Crystal & Space group & Case & Functional & Minimum direct band gap E$_{g}$ (G0W0 on r2SCAN) [eV] & Energy of the minimum direct gap above E$_{g}$ in r²SCAN-based G₀W₀ [eV] & measured \\
\hline
calcite-type ScBO$_{3}$ & - & start: r²SCAN & G₀W₀@r²SCAN & 7.60 & 0.00 & - \\
ScInTe$_{3}$ & Cmc2$_{1}$, #36 & start: r²SCAN & G₀W₀@r²SCAN & 1.57 & 0.09 & - \\
Sr2SnSe4 & Ama2 & start: r²SCAN & G₀W₀@r²SCAN & 3.40 & 0.04 & - \\
TiSnO$_{4}$ & Cmmm, #65 & start: r²SCAN & G₀W₀@r²SCAN & 3.67 & 0.00 & - \\
MgCd$_{3}$Te$_{4}$ & P$\bar{4}$3m, #215 & start: r²SCAN & G₀W₀@r²SCAN & 2.38 & 0.00 & - \\
TiNbSbO$_{6}$ & P$\bar{1}$, #2 & start: r²SCAN & G₀W₀@r²SCAN & 3.93 & 0.00 & - \\
RbSnIO6 & P6322 & start: r²SCAN & G₀W₀@r²SCAN & 5.40 & 0.16 & - \\
orthorhombic perovskite CsSrCl$_{3}$ & - & start: r²SCAN & G₀W₀@r²SCAN & 8.63 & 0.05 & - \\
orthorhombic LaInO3 & Pnma & start: r²SCAN & G₀W₀@r²SCAN & 4.73 & 0.00 & - \\
Na$_{2}$In$_{2}$GeSe$_{6}$ & Cc, #9 & start: r²SCAN & G₀W₀@r²SCAN & 3.06 & 0.00 & optical gap 2.47 eV (at an unstated temperature) \\
Mg$_{3}$TeO$_{6}$ & R$\bar{3}$, #148 & start: r²SCAN & G₀W₀@r²SCAN & 6.59 & 0.25 & - \\
Rb$_{2}$ZnGeTe$_{4}$ & I$\bar{4}$2m, #121 & start: r²SCAN & G₀W₀@r²SCAN & 2.08 & 0.29 & - \\
AgHg$_{2}$AlTe$_{4}$ & I$\bar{4}$2m, #121 & start: r²SCAN & G₀W₀@r²SCAN & 0.99 & 0.00 & - \\
Ag2CdSiTeSe3 & Cm & start: r²SCAN & G₀W₀@r²SCAN & 1.38 & 0.03 & - \\
Ba$_{3}$AlSb$_{3}$ & Cmce, #64 & start: r²SCAN & G₀W₀@r²SCAN & 1.22 & 0.00 & - \\
Cs$_{2}$Mo$_{4}$O$_{13}$ & P$\bar{1}$, #2 & start: r²SCAN & G₀W₀@r²SCAN & 5.41 & 0.01 & - \\